First-principles data

Crystal  Symmetry  System  observed  Functional  Remark  Result
Pb3HgSe2Te2  Amm2  -  -  PET-OMat-S (machine-learned potential)  -  V/N 33.3 A^3/atom
CO₂ phase I  -  3 GPa  CO2 (Pa-3) at ambient pressure: volume = 14.82 Å³/atom (150 K, diffraction)  HSE06+D3  -  V/N 12.4 A^3/atom
rhombohedral Sr₂RhZn  R3m  -  -  r²SCAN  -  mean density of states in a window of roughly ±0.2 eV centred on E_F 0.718 states/eV per atom; mean Fermi speed 4.280 10⁵ m/s
cubic K₂ZrTaN₆  Fm-3m  -  -  MACE-MPA-0 (machine-learned potential)  -  Hill shear modulus 36.17 GPa; E_Hill 96.25 GPa; elastic tensor component C11 184.0 GPa; elastic tensor component C12 49.99 GPa; elastic tensor component C44 23.32 GPa; Poisson's ratio ν_H in the Hill approximation 0.331
rhombohedral Ga₄AlN₂As₃  R3m  under biaxial strain of -1% in the (0001) plane  -  r²SCAN  -  mean density of states in a window of roughly ±0.2 eV centred on E_F 0.065 states/eV per atom; strain energy 2.306 meV/atom; mean biaxial stress (tension positive) -2.048 GPa
hexagonal MoTe₂  P-6m2  2 GPa  MoTe2 (P63/mmc) at ambient pressure: smallest direct gap = 1.03 eV (room-temperature photoluminescence)  LDA (VWN)  -  theoretical lowest direct bandgap 1.059 eV
orthorhombic AgSbTe₂  Cmmm  -  -  HSE06  -  mean density of states in a window of roughly ±0.2 eV centred on E_F 0.242 states/eV per atom
NiGe2  C2/m  +1.5% uniaxial strain along [100]  -  PBEsol  -  mean density of states in a window of roughly ±0.2 eV centred on E_F 0.350 states/eV per atom; strain energy 1.440 meV/atom; σ (uniaxial, tension positive) 2.093 GPa
Mo3Se2S2Te2  Cm  at 3 GPa  -  r2SCAN+rVV10  -  a 12.86 Å; cell length b 3.310 Å; cell parameter along the c axis 9.956 Å; mass per unit volume 7.027 g/cm³; average distance from each atom to its closest neighbor 2.493 Å; minimum first-shell distance around S 2.399 Å
rhombohedral CB₄Cl₆O  R3m  4 GPa  -  HSE06+D3  -  theoretical lowest direct bandgap 5.237 eV
GaBi  P2/m  -  -  RPA@r2SCAN  doubtful: it includes the strain energy of another functional's geometry  formation energy per atom 0.16 eV per atom
trigonal V₄Si₂CN  P-3m1  -  -  MACE-MPA-0 (machine-learned potential)  -  lowest optical-branch frequency at the BZ center (negative for an imaginary mode) 94.53 1/cm
orthorhombic AuS₂Cl  C222₁  -  -  PET-OMat-S+D3(BJ) (machine-learned potential)  -  formation energy per atom -0.26 eV per atom
Fe4NiGa2  R-3m  +1.5% biaxial strain in the (0001) plane  -  LDA  -  theoretical bandgap energy 0.00 eV
cubic WZn₁₂  Im-3  -  -  PBEsol  -  mean density of states in a window of roughly ±0.4 eV centred on E_F 0.293 states/eV per atom
tetragonal Ba₂RuPbS₆  P4/mmm  3 GPa  -  HSE06  doubtful  spin polarization near the Fermi level -48.58 %
trigonal SrZrTeO₆  P312  6 GPa  -  HSE06  -  volume change -6.040 %
cubic Nb₆MnTl  Pm-3  -  -  PBEsol  -  lowest optical-branch frequency at the BZ center (negative for an imaginary mode) 111.8 1/cm
tetragonal CaRuFeP₂  I-4m2  -  -  PET-OMat-S (machine-learned potential)  -  V/N 15.4 A^3/atom
orthorhombic Nb₁₅Mo  Cmmm  -  -  GFN1-xTB (tight binding)  -  V/N 18.8 A^3/atom
orthorhombic Fe₂CoPd  Cmmm  -  -  PET-OMat-S (machine-learned potential)  -  lowest optical-branch frequency at the BZ center (negative for an imaginary mode) 89.34 1/cm
In3GaP3Sb  Cm  -3% uniaxial strain along [010]  -  r²SCAN  -  longest P–X distance (X = first-shell neighbor) 2.648 Å; avg. transverse strain ε_T 0.748 %
tetragonal VS₂  P4₂/mnm  -  -  rSCAN  -  mean density of states in a window of roughly ±0.2 eV centred on E_F 0.830 states/eV per atom
C16H30Si2  P-1  at 1 GPa  -  LDA  -  hole effective mass (harmonic mean over directions) 2.863 m_0
NbS2  -  sheet  -  GFN1-xTB (tight binding)  -  mean density of states in a window of roughly ±0.2 eV centred on E_F 1.173 states/eV per atom
trigonal ZrPd₂O₆  P-31m  -  -  MACE-MPA-0+D3(BJ) (machine-learned potential)  -  elastic tensor component C44 106.0 GPa; Poisson's ratio ν_H in the Hill approximation 0.333; v_L (polycrystal) 6.746 km/s; transverse sound velocity v_t of the polycrystalline aggregate 3.379 km/s; Debye temperature from elastic constants 498.0 K
gamma-TiAl  P4/mmm  -  -  r²SCAN  -  mean density of states in a window of roughly ±0.2 eV centred on E_F 0.806 states/eV per atom; mean Fermi speed 4.046 10⁵ m/s
TiO₂-II  -  -  TiO2 (P42/mnm): volume = 10.39 Å³/atom (diffraction)  MACE-MPA-0 (machine-learned potential)  -  V/N 10.6 A^3/atom
trigonal MgInVCl₆  P312  -  -  r²SCAN  -  V/N 25.5 A^3/atom
CuAgSn6  R-3  -  -  PBEsol  -  bulk elastic modulus 63 GPa
orthorhombic Pt₂Co₅Cu  Cmmm  -  -  r²SCAN  -  mean density of states in a window of roughly ±0.2 eV centred on E_F 0.846 states/eV per atom; spin polarization near the Fermi level -68.87 %; maximum local spin moment 2.065 μB; orbital moment of the most magnetic element 0.081 μB
tetragonal AgInSiSe₄  I-4  -  -  PBEsol  -  V/N 24.9 A^3/atom